Computed values

Formula & Space group & Case & Functional & Remark & Result & measured \\
\hline
β-ruthenium tetraphosphide & - & - & r2SCAN+D3 & - & volume 15.4 Å3/atom & volume 15.44 Å³/atom (diffraction) \\
calcite calcium carbonate & - & - & BLYP & of the electrons alone, at long wavelengths & refractive index 1.64; birefringence 0.183 & refractive index 1.59 (293 K), size of the birefringence 0.172 (calcite, at 589 nm) \\
monoclinic chromium(II) sulfide & - & - & revPBE & - & local spin moment on Cr 3.12 μB & ordered moment 3.4 μB (monoclinic, for Cr, neutron diffraction) \\
Na3MoO4Cl & P4/nmm & - & BLYP & - & theoretical E$_g$ (direct) 4.21 eV & - \\
trigonal Pb$_5$Ge$_3$O$_{11}$ (lead germanate) & #143 & - & hybrid DFT (HSE06) & - & polycrystalline shear modulus G 21.0 GPa; isotropic Young's modulus 51.7 GPa; polycrystalline Poisson's ratio ν 0.229; second-order elastic constant C$_{11}$ 63.3 GPa; second-order elastic constant C$_{12}$ 22.9 GPa; second-order elastic constant C$_{13}$ 11.1 GPa & shear modulus 23.91 GPa (trigonal, single crystal, 298 K, Hill average of single-crystal constants, adiabatic, resonance), Poisson's ratio 0.248 (trigonal, single crystal, 298 K, Hill average of single-crystal constants, adiabatic, resonance), C11 67.8 GPa (298 K, ultrasonic pulse superposition), C12 25.7 GPa (298 K, ultrasonic), C13 18.9 GPa (298 K, ultrasonic) \\
perovskite potassium magnesium fluoride & - & - & RPBE & - & static dielectric constant 7.9 & static permittivity 5.98 \\
cubic Ca$_4$Al$_6$WO$_{16}$ & #217 & - & LAK & - & formation energy from the elements -3.20 eV/atom & - \\
BaSO4 & Pnma & on the r2SCAN+D4 structure & DFT (r2SCAN) & of the electrons alone, at long wavelengths & refractive index 1.66; birefringence 0.0150 & refractive index 1.64 (pigment), size of the birefringence 0.012 (barytes, at 589 nm, gamma minus alpha) \\
BaCuSeF & P4/nmm & - & B3LYP & - & theoretical energy band gap 2.79 eV & band gap 3.0 eV (298 K, bulk sample, undoped) \\
monoclinic Ba$_3$V$_4$O$_{13}$ & #15 & - & r2SCAN+D4 & - & formation energy from the elements -2.99 eV/atom & - \\
monoclinic Pb$_7$Bi$_4$Se$_{13}$ & #12 & - & r2SCAN+rVV10 & - & cell length a 14.072 Å; b 4.229 Å; c 23.654 Å; unit-cell angle β 96.79 ° & a = 13.991, b = 4.262, c = 23.432 Å (300 K, on the paper's own axes) \\
B20 cobalt monosilicide & - & - & revPBE & - & volume 11.0 Å3/atom & - \\